Calculated properties

rVV10 run on zircon ErVO4 finished: isotropic shear modulus = 52.5 GPa, isotropic Young's modulus = 140 GPa, isotropic Poisson's ratio = 0.334, elastic constant C11 = 259 GPa, elastic constant C12 = 52.5 GPa, elastic constant C13 = 87.6 GPa; vs experiment: C11 = 256.6 GPa (Brillouin scattering), C12 = 53 GPa (Brillouin scattering), C13 = 79 GPa (Brillouin scattering)